formula	space group	case	measured	theory	remark	top optical phonon [cm⁻¹]
InTe	-	sheet	-	PET-OMat-S (machine-learned potential)	without LO-TO splitting	193
Ag2Se	No. 139	biaxial ε_∥ = +0.5%, (001) plane	-	PET-OMat-S (machine-learned potential)	without LO-TO splitting	75
NaLaTi2Se6	No. 123	-	-	MACE-MPA-0 (machine-learned potential)	without LO-TO splitting	209
HfCr2Ta3N6	No. 25	-	-	MACE-MPA-0 (machine-learned potential)	without LO-TO splitting	539
NaSr2SiI	P4mm	-2% uniaxial strain along [001]	-	r2SCAN	without LO-TO splitting	301
Cd4S2SeTe	No. 156	-	-	Stillinger-Weber (force field)	without LO-TO splitting	356
InP	-	-1.5% [110] uniaxial strain	unstrained InP (zinc blende (B3), F-43m): highest zone-centre phonon 306.9 cm⁻¹ (confocal micro-Raman)	SevenNet-0+D3(BJ) (machine-learned potential)	without LO-TO splitting	281
CdGa5P4	No. 160	-	-	SevenNet-0 (machine-learned potential)	without LO-TO splitting	328
GeSb7	No. 160	-	-	PBE	without LO-TO splitting	159
Hf2Au	No. 139	+4.5% biaxial strain in (001), no Poisson relaxation	-	revPBE	without LO-TO splitting	145
TaSe2	-	2D sheet, uniaxial Δa/a_0 = +1.5%, with a the shortest lattice vector	-	PBE	without LO-TO splitting	249
LaAuAl3	No. 107	-	-	BLYP	without LO-TO splitting	312
Au2PdAg	F-43m	-	-	PBE	without LO-TO splitting	155
B2 CoAl	-	+2% axial strain along [111] at fixed cross-section	-	PBE	without LO-TO splitting	325
TaNbCN	No. 123	-	-	PET-OMAD-S (machine-learned potential)	without LO-TO splitting	572
ordered InP0.5As0.5	No. 115	-1% [001] uniaxial strain	-	LDA	without LO-TO splitting	307